We ran PET-MAD-S 1.6 (machine-learned potential) on L12 TiRh3 (remark: without LO-TO splitting) and found that its highest Γ-point phonon frequency is 221 cm-1.
We ran WC on rutile-type ruthenia (remark: without LO-TO splitting) and found that its highest Γ-point phonon frequency is 730 cm-1. Measurements on it find a highest zone-centre phonon of 716 cm⁻¹ (rutile, single crystal, B2g, highest of Raman-active modes only, Raman scattering).
We ran r2SCAN+D4 on SrHOI [P63mc] (-3% biaxial strain in the (0001) plane) (remark: without LO-TO splitting) and found that its highest Γ-point phonon frequency is 3709 cm-1.
We ran GGA-PBEsol on Ba2MoZnN [P4/mmm] (remark: without LO-TO splitting) and found that its highest Γ-point phonon frequency is 489 cm-1.
When BaAl2Se4 [I422] is calculated with PET-OMat-S+D3(BJ) (machine-learned potential) (remark: without LO-TO splitting), the highest Γ-point phonon frequency is 421 cm-1.
We ran HSE on B1 cadmium monoxide ((001)-plane biaxial strain: -0.8%) (remark: without LO-TO splitting) and found that its highest Γ-point phonon frequency is 271 cm-1. When unstrained CdO (rocksalt, Fm-3m) is measured, the highest zone-centre phonon is 262 cm⁻¹ (infrared measurements).
When Sc2Ni2Ge [Immm] is calculated with r²SCAN (remark: without LO-TO splitting), the highest Γ-point phonon frequency is 272 cm-1.
When ScPd [Pm-3m] is calculated with GGA-PBEsol (remark: without LO-TO splitting), the highest Γ-point phonon frequency is 168 cm-1.
We ran r²SCAN on MgMnPd4Au2N2 [I4/mmm] (remark: not the ground state; without LO-TO splitting) and found that its highest Γ-point phonon frequency is 632 cm-1.
We ran HISS on MgAuGa [F-43m] (remark: without LO-TO splitting) and found that its highest Γ-point phonon frequency is 237 cm-1.
When Ca4PSbBr2 [P2/m] (on the lattice of Ca4PAsBr2) is calculated with r²SCAN (remark: without LO-TO splitting), the highest Γ-point phonon frequency is 275 cm-1.
We ran GGA-PBEsol on Y3Sc2AlN6 [P4/mmm] (remark: without LO-TO splitting) and found that its highest Γ-point phonon frequency is 733 cm-1.